diamond cubic Sn: theory against experiment

Thermal expansion at 300 K
- measured: 5.4 10⁻⁶/K (α, diamond)
- calculated, DFT (PBEsol): 5.508 10⁻⁶/K
- calculated, PET-OMAD-S (machine-learned potential): 4.915 10⁻⁶/K
- calculated, DFT (r2SCAN): 6.3 10⁻⁶/K

Formation energy
- measured: -2.1 kJ/mol, or -0.0218 eV/atom (formation enthalpy, gray, 298 K, relative to white Sn)
- measured: -2 kJ/mol, or -0.021 eV/atom (formation enthalpy, grey, 298 K)
- calculated, DFT (r2SCAN): 0 eV/atom
- calculated, r2SCAN+rVV10: 0 eV/atom
- calculated, DFT (PBE): 0 eV/atom

C11
- measured: 69 GPa (inelastic neutron scattering)
- measured: 69.1 GPa (α (diamond cubic))
- calculated, DFT (PBEsol): 62.41 GPa
- calculated, HSE06+D3: 75.5 GPa
- calculated, revPBE: 52.2 GPa
- calculated, hybrid DFT (HSE06): 69.5 GPa
- calculated, DFT (LDA): 72.09 GPa
- calculated, B3LYP: 60.8 GPa
- calculated, rVV10: 52.12 GPa
- calculated, OFR2: 52.7 GPa
- calculated, MACE-MPA-0 (machine-learned potential): 48.07 GPa
- calculated, RPBE: 51.1 GPa
- calculated, HSEsol: 74.5 GPa
- calculated, PBE0: 72.3 GPa
- calculated, DFT (PBE): 55.04 GPa
- calculated, DFT (r2SCAN): 67.24 GPa

LO phonon
- measured: 6 THz, or 200 cm⁻¹ (α, 90 K, inelastic neutron scattering)
- calculated, revPBE: 168 cm⁻¹
- calculated, PET-OMAD, harmonic, on a structure that the potential relaxed and DFT didn't: 183 cm⁻¹
- calculated, RPBE: 167 cm⁻¹
- calculated, PBE0: 193 cm⁻¹
- calculated, r2SCANh: 195 cm⁻¹
- calculated, vdW-DF-cx: 180 cm⁻¹
- calculated, DFT (PBEsol): 180 cm⁻¹
- calculated, DFT (LDA): 185 cm⁻¹
- calculated, hybrid DFT (HSE06): 194 cm⁻¹
- calculated, DFT (PBE): 172 cm⁻¹
- calculated, B3LYP: 183 cm⁻¹
- calculated, DFT (r2SCAN): 188 cm⁻¹
- calculated, PBE+D3: 180 cm⁻¹
- calculated, PET-MAD, harmonic, on a structure that the potential relaxed and DFT didn't: 180 cm⁻¹

Debye temperature
- measured: 210 K (gray, calorimetric, low-temperature limit)
- calculated, rSCAN: 213.2 K
- calculated, r2SCAN+rVV10: 213.1 K
- calculated, DFT (LDA): 209.3 K
- calculated, rVV10: 185.3 K
- calculated, DFT (PBEsol): 200.1 K
- calculated, DFT (PBE): 194.6 K
- calculated, rev-vdW-DF2: 191.7 K
- calculated, PW91: 194.9 K
- calculated, DFT (r2SCAN): 214.7 K
- calculated, PET-MAD-S 1.6 (machine-learned potential): 187.4 K
- calculated, LAK: 209.7 K
- calculated, PBEsol+D3(BJ): 199.9 K
- calculated, WC: 199.4 K
- calculated, GFN1-xTB (tight binding): 179.9 K

Density
- measured: 5.75 g/cm³ (gray tin)
- measured: 5770 kg/m³, or 5.77 g/cm³ (grey, 298 K)
- calculated, PBE+D3(BJ): 5.553 g/cm³
- calculated, DFT (PBE): 5.355 g/cm³
- calculated, r2SCAN+rVV10: 5.66 g/cm³
- calculated, DFT (PBEsol): 5.646 g/cm³
- calculated, DFT (r2SCAN): 5.57 g/cm³
- calculated, DFT (LDA): 5.804 g/cm³